Simulation summary

At the MACE-MPA-0 (machine-learned potential) level, monoclinic Ga8 Sr1 Y1 (C2/m, no. 12) (remark: doubtful: it relaxed to a cell whose proportions differ from the given one's by over 8%; without LO-TO splitting) shows a highest phonon wavenumber at q = 0 (without LO–TO splitting) of 225 1/cm.
At the DFT-r2SCAN level, rhombohedral In2 Ta3 Te6 (R32, no. 155) (remark: without LO-TO splitting) shows a highest phonon wavenumber at q = 0 (without LO–TO splitting) of 203 1/cm.
At the MACE-MPA-0+D3(BJ) (machine-learned potential) level, monoclinic O4 S1 Zn2 (P2/c, no. 13) (remark: without LO-TO splitting) shows a highest phonon wavenumber at q = 0 (without LO–TO splitting) of 1057 1/cm.
At the EAM (force field) level, orthorhombic Ag1 Ni2 Pt4 (Imm2, no. 44) (remark: without LO-TO splitting) shows a highest phonon wavenumber at q = 0 (without LO–TO splitting) of 222 1/cm.
According to DFT-PBEsol, tetragonal Au1 Li1 O4 Sr2 (P4/mmm, no. 123) (remark: without LO-TO splitting) has a highest phonon wavenumber at q = 0 (without LO–TO splitting) of 629 1/cm.
According to PBEsol+D3, tetragonal Au1 F1 Sr1 Te1 (P4/nmm, no. 129) (remark: without LO-TO splitting) has a highest phonon wavenumber at q = 0 (without LO–TO splitting) of 255 1/cm.
At the DFT-r2SCAN level, L12 TiAl3 (-2% [110] uniaxial strain) (remark: without LO-TO splitting) shows a highest phonon wavenumber at q = 0 (without LO–TO splitting) of 377 1/cm.
At the DFT-PBEsol level, monoclinic KO3Cl (remark: without LO-TO splitting) shows a highest phonon wavenumber at q = 0 (without LO–TO splitting) of 936 1/cm. Experimentally, it has a highest zone-centre phonon of 982 cm⁻¹ (Raman).
According to DFT-r2SCAN, rhombohedral Mn3 Ru4 Zn1 (R-3m, no. 166) (remark: doubtful; without LO-TO splitting) has a highest phonon wavenumber at q = 0 (without LO–TO splitting) of 250 1/cm.
At the PET-OMat-S (machine-learned potential) level, rhombohedral Bi1 Cs4 Cu4 Sb3 Tl4 (R3m, no. 160) (remark: without LO-TO splitting) shows a highest phonon wavenumber at q = 0 (without LO–TO splitting) of 159 1/cm.
According to DFT-PBEsol, Ti2V3Rh (R-3m) (remark: without LO-TO splitting) has a highest phonon wavenumber at q = 0 (without LO–TO splitting) of 399 1/cm.
According to SevenNet-0 (machine-learned potential), orthorhombic B3 W2 (Imm2, no. 44) (remark: without LO-TO splitting) has a highest phonon wavenumber at q = 0 (without LO–TO splitting) of 827 1/cm.
According to DFT-HSE06, PuSi (Pm-3m) (remark: doubtful; without LO-TO splitting) has a highest phonon wavenumber at q = 0 (without LO–TO splitting) of 209 1/cm.
According to SevenNet-0 (machine-learned potential), tetragonal Ba2 O5 Zr2 (P4/mmm, no. 123) (remark: without LO-TO splitting) has a highest phonon wavenumber at q = 0 (without LO–TO splitting) of 430 1/cm.
At the MACE-MPA-0 (machine-learned potential) level, Nb2CuAl3 (R-3m) (remark: without LO-TO splitting) shows a highest phonon wavenumber at q = 0 (without LO–TO splitting) of 507 1/cm.
At the MACE-MPA-0 (machine-learned potential) level, trigonal Ca2 Cd1 In6 (P-3m1, no. 164) (remark: without LO-TO splitting) shows a highest phonon wavenumber at q = 0 (without LO–TO splitting) of 148 1/cm.